Simulation summary

Q: What does PBE+D3(BJ) give for Sn₃S₅Se [No. 156] (under 1.5 GPa pressure)?
A: The change in cell volume is -4.304 %.

Q: What does PBE give for Sr₃ZrTi₂O₉ [No. 123] ((001) biaxial strain, ε = +1.5%)?
A: The strain perpendicular to the (001) plane is -0.772 %.

Task: estimate the WC result for CoAg₂Al₃ [No. 156] (ferromagnetic).
Answer: near-Fermi-level density of states (DOS, window half-width ≈ 0.4 eV) 0.569 states/eV per atom, near-EF spin polarization -27.71 % and maximum atom-resolved spin moment 1.021 μ_B

Q: What does PBE give for TiWCN [No. 160]?
A: The near-Fermi-level density of states (DOS, window half-width ≈ 0.2 eV) is 0.340 states/eV per atom and the Fermi-surface average of vF is 6.203 10⁵ m/s.

Task: estimate the PBE result for VWO5 [I4mm] (on the lattice of GeWO5).
Answer: theoretical E_gap 0.00 eV

Q: What does r2SCAN give for CdScInO₄ [No. 160] (+3% [0001] uniaxial strain)?
A: The harmonic mean of the directional hole effective masses is 2.202 m₀.

Q: What does PET-MAD-S 1.6 (machine-learned potential) give for HfMoN₂ [No. 187]?
A: The lowest ω_opt(Γ) (< 0 if imaginary) is 131.0 cm^-1.

Q: What does r2SCAN+rVV10 give for NbW₃Se₈ [No. 187] ((0001) biaxial strain, ε = +2%) (remark: without LO-TO splitting)?
A: The highest optical phonon frequency at Γ is 311 cm^-1.

Task: estimate the PBE+D3(BJ) result for wurtzite GaAs [P63mc].
Answer: cell volume per atom 23.2 Å³ per atom
Experiment gives GaAs (F-43m) a volume of 22.59 Å³/atom (diffraction).

Q: What does PBE+U give for Sr₄Y₂Ni₂O₉ [No. 69]?
A: The maximum atom-resolved spin moment is 1.620 μ_B.

Q: What does SevenNet-0 (machine-learned potential) give for LiAgF2 [P63/mmc]?
A: The heat of formation is -1.92 eV atom⁻¹.

Task: estimate the vdW-DF-cx result for In₂NP [No. 187] (remark: doubtful).
Answer: near-Fermi-level density of states (DOS, window half-width ≈ 0.2 eV) 0.215 states/eV per atom